First-principles data

DFT-PBEsol gives In2SiO in I-42d a volume per atom of 20.9 A^3/atom. SCAN gives Ge3Bi4 in P-43m (at 2 GPa) a volume per atom of 30.9 A^3/atom. DFT-PBEsol gives CuAl₂O₄ spinel (uniaxial strain ε = +0.5% along [111]) a volume per atom of 9.4 A^3/atom. Experiment gives unstrained CuAl2O4 (Fd-3m) a volume of 9.33 Å³/atom (diffraction). vdW-DF2 gives Mg2SnSiN4 in I-4 (-3% biaxial strain in the (001) plane) a volume per atom of 12.5 A^3/atom. DFT-PBEsol predicts that CaC₄O₄ in I4₁/amd, No. 141 (uniaxial strain ε = -0.8% along [100]) has a volume per atom of 13.4 A^3/atom. SCAN+rVV10 predicts that Rb₂AgLuF₆ in Fm3̄m, No. 225 has a volume per atom of 18.0 A^3/atom. DFT-HSE06 predicts that Al₂GeTe in I4̄2d, No. 122 (under 4 GPa pressure) has a volume per atom of 25.1 A^3/atom. DFT-PBEsol predicts that Nb₅Cr₃ in P4/mmm, No. 123 has a volume per atom of 15.1 A^3/atom. DFT-r2SCAN predicts that Cu₆Pd₂BiSb in P6̄m2, No. 187 has a volume per atom of 16.3 A^3/atom. DFT-HSE06 gives La₄SbP₂S in P2/m, No. 10 a volume per atom of 28.8 A^3/atom. PET-MAD-S 1.6+D3(BJ) (machine-learned potential) gives SrPbV2O8 in P-3 a volume per atom of 15.1 A^3/atom. DFT-PBEsol gives BaSc₄O₇ in Pmmn, No. 59 a volume per atom of 15.0 A^3/atom. PBEsol+D3(BJ) gives C₄H₆S₂ in Fdd2, No. 43 (remark: doubtful: it relaxed to a cell whose proportions differ from the given one's by over 8%) a volume per atom of 11.4 A^3/atom. DFT-r2SCAN gives VPtAl in P6₃/mmc, No. 194 a volume per atom of 14.9 A^3/atom. DFT-PBEsol predicts that Zr₂PdSi₂ in Immm, No. 71 has a volume per atom of 16.6 A^3/atom. DFT-r2SCAN gives Ag₃Ru₄ in R3̄m, No. 166 ((0001) biaxial strain, ε = +1%) a volume per atom of 15.4 A^3/atom.